1. Bi3Sb (space group Fm-3m, #225): PBEsol (remark: doubtful: the cell and its end members may not have kept one structure) mixing energy relative to Sb and Bi in the Im-3m structure 3.644 meV atom⁻¹
2. L12 Fe3Ni (space group Pm-3m): PBE cell volume per atom 11.6 Å^3/atom
3. Mg2Ag5 (space group Immm, #71): revTPSS density of states N(E) averaged over approximately EF ± 0.4 eV 0.277 states/eV per atom
4. TiAl (space group P-6m2, #187), neutral Al on the Ti site (Al(Ti)), 36-atom cell: PBEsol mean radial displacement of the defect's first coordination shell (positive outward) 0.043 Å, largest displacement of a host atom 0.054 Å
5. β-GaSe, Si atom occupying a Ga lattice site (Si(Ga)), under -0.8% of biaxial strain in the (0001) plane, 1 in 16: PBE+D3(BJ) computed maximum gap around the Fermi energy 0.751 eV, computed E_gap (HOMO-LUMO) 0.000 eV; vs experiment: undoped GaSe (P63/mmc): band gap 2.0 eV
6. ScInAlBP4 (space group Cm): PET-OMat-S (machine-learned potential) bulk elastic modulus 70 GPa
7. TiCuSb (space group P63/mmc), (11-20) surface, 9.0 Å film: WC E_vac − EF 4.28 eV
8. B4N3P (space group R-3m, #166), free-standing 2D crystal, 1 layer: r2SCAN+D3(BJ) computed minimum direct energy gap 3.929 eV
9. Mg3Cd (space group Pm-3m, #221): PBEsol density of states N(E) averaged over approximately EF ± 0.2 eV 0.406 states/eV per atom, Fermi velocity averaged over the Fermi surface 10.36 10⁵ m/s
10. In2TeS (space group Pmn21), (100) surface, 8.4 Å film: PBEsol conduction band minimum below the vacuum level 4.45 eV
11. AsP (space group C2), sheet, 2 layers: HSEsol conduction band minimum below the vacuum level 3.98 eV
12. (1 0 0) InGaAlN3 surface (space group P2_1, #4), 9.8 Å film: LDA conduction band minimum below the vacuum level 4.28 eV
13. InGa3Se2S2 (space group Pm), sheet, 1 layer: HSE06@PBE conduction band minimum below the vacuum level 3.63 eV
14. TaNbW2O8 (space group Cmm2, #35): PBE formation energy from the elements -2.25 eV atom⁻¹
15. (1 1 0) cubic Heusler Mn3Ge surface, 8.0 Å film: PBEsol mean nearest-neighbour (NN) spacing 2.422 Å, film thickness (nucleus to nucleus) 6.423 Å, smallest interatomic separation 2.364 Å
16. cuprostibite (Cu2Sb): AM05 density of states N(E) averaged over approximately EF ± 0.4 eV 0.288 states/eV per atom